Calculated properties

Crystal	Space group	Functional	Remark	Result	lab value
As4Se5	P2_1/m	HSE06+D3(BJ)	without LO-TO splitting	highest Γ-point phonon frequency 270 1/cm	-
CuAlS2	P6_3/mmc	GAM	without LO-TO splitting	highest Γ-point phonon frequency 463 1/cm	CuAlS2 (I-42d): highest zone-centre phonon = 446 cm⁻¹ (single crystal, 300 K, Raman scattering)
Al4AsP3	P3m1	PET-OMat-S (machine-learned potential)	-	enthalpy of formation -0.58 eV per atom	-
AuSbSn	P4/nmm	r²SCAN	-	density of states N(E) averaged over approximately EF ± 0.2 eV 0.439 states/eV per atom; Drude plasma energy ħω_p averaged over directions 6.969 eV; basal-plane Drude plasma energy ħω_p 7.739 eV; free-carrier plasma energy in the c direction 5.091 eV; ρ0λ averaged over transport directions 11.47 10⁻¹⁶ Ω m²; product of resistivity and electron mean free path in the ab plane 9.809 10⁻¹⁶ Ω m²	-